DFT results

- MgCuOS (space group Pmmm): MACE-MPA-0 (machine-learned potential) volume 15 Å³ per atom
- ordered Si0.5Ge0.25Sn0.25 (space group R3m), under biaxial strain of +1.5% in the (10-10) plane: GFN1-xTB (tight binding) volume 25 Å³ per atom
- O5Ta2 (space group Pmmn), at 3 GPa: SevenNet-0 (machine-learned potential) volume 14 Å³ per atom; vs measured: O5Ta2 (Pmmm) at ambient pressure: volume = 12.73 Å³/atom (diffraction)
- matlockite-type BaBrF (space group P4/nmm): PET-OMat-S+D3(BJ) (machine-learned potential) volume 26 Å³ per atom; vs measured: volume = 25.20 Å³/atom (diffraction)
- C2HfN6Nb7 (space group Pmm2), at 15 GPa: DFT-PBE volume 11 Å³ per atom
- ordered Cd0.5Hg0.5S (space group P3m1), -1% [0001] uniaxial strain: PET-MAD-S 1.6 (machine-learned potential) volume 26 Å³ per atom
- FeSb2 (space group I4/mcm): DFT-PBEsol (remark: not the ground state) volume 19 Å³ per atom; vs measured: FeSb2 (Pnnm): volume = 20.32 Å³/atom (diffraction)
- ordered Hg0.25Zn0.75S0.5Se0.5 (space group Cm), -1.5% [100] uniaxial strain: DFT-r2SCAN volume 22 Å³ per atom
- ZnSn3O4 (space group P4mm): rev-vdW-DF2 volume 18 Å³ per atom
- O6RuSr2Ti (space group P4/mmm): DFT-PBE volume 12 Å³ per atom
- ordered Ge0.4Si0.6 (space group Imm2): DFT-r2SCAN volume 21 Å³ per atom
- K2NiF4-type Ba2O4Sn, under biaxial strain of -1.5% in the (110) plane: BLYP volume 18 Å³ per atom; vs measured: unstrained Ba2O4Sn (I4/mmm): volume = 16.17 Å³/atom (diffraction)
- ordered Ge0.25Si0.75O2 (space group P2/m), under biaxial strain of -1% in the (010) plane: CHGNet 0.3.0 (machine-learned potential) volume 8 Å³ per atom
- ordered Ba0.5Sr0.5HfO3 (space group P4/mmm), -1.2% [110] uniaxial strain: DFT-PBEsol volume 14 Å³ per atom
- Ge3Ni2Pt4 (space group Amm2): DFT-PBE volume 15 Å³ per atom
- C2LuMn (space group Pnma): DFT-PBE volume 10 Å³ per atom
- As3Cd4Rb (space group R-3m), under biaxial strain of +1% in the (0001) plane: DFT (LDA) volume 26 Å³ per atom; vs measured: unstrained As3Cd4Rb (R-3m): volume = 26.70 Å³/atom (200 K, diffraction)
- Al2AsIn4N4P (space group Cm), +1% [010] uniaxial strain: PET-MAD-S 1.6+D3(BJ) (machine-learned potential) volume 17 Å³ per atom
- Cl6SnTl2 (space group Fm-3m), under biaxial strain of +1.6% in the (110) plane: DFT-PBE volume 31 Å³ per atom; vs measured: unstrained Cl6SnTl2 (Fm-3m): volume = 27.53 Å³/atom (diffraction)
- GaAl2Sb3 (space group P3m1): DFT-PBEsol volume 29 Å³ per atom
- ordered Al0.5Sc0.5N (space group P4/mmm): SevenNet-l3i5 (machine-learned potential) volume 10 Å³ per atom
- Au2PdSn3 (space group P-3m1): MACE-MPA-0 (machine-learned potential) volume 23 Å³ per atom
- ordered Y2Ga0.5Al0.5As3 (space group P3m1): MACE-MPA-0 (machine-learned potential) volume 31 Å³ per atom
- ordered Mg0.5Zn0.5O (space group P4/mmm), under biaxial strain of +3% in the (001) plane: rigid-ion Morse (force field) volume 10 Å³ per atom
- MnFeNi2 (space group C2/m), +1% uniaxial strain along [100]: MACE-MPA-0 (machine-learned potential) (remark: not the ground state) volume 12 Å³ per atom
- O8SnZn6 (space group Fm-3m): DFT (LDA) volume 10 Å³ per atom
- simple cubic Si: MACE-MPA-0 (machine-learned potential) volume 16 Å³ per atom; vs measured: Si (Fd-3m): volume = 20.02 Å³/atom (298 K, diffraction)
- BeCo2Ge (space group Fm-3m): RPBE volume 11 Å³ per atom
- Pd4Y3 (space group R-3), +4.5% [0001] uniaxial strain: DFT (LDA) volume 20 Å³ per atom
- Br2ITl3 (space group P-6m2), +0.5% [0001] uniaxial strain: PET-OMAD-S (machine-learned potential) volume 37 Å³ per atom
- pyrite-type PdSe2: revTPSS volume 20 Å³ per atom; vs measured: PdSe2 (Pbca): volume = 21.20 Å³/atom (diffraction)
- ordered Zn2Sn0.25Si0.25Ge0.5 (space group I4/mmm): PET-OMat-S (machine-learned potential) volume 19 Å³ per atom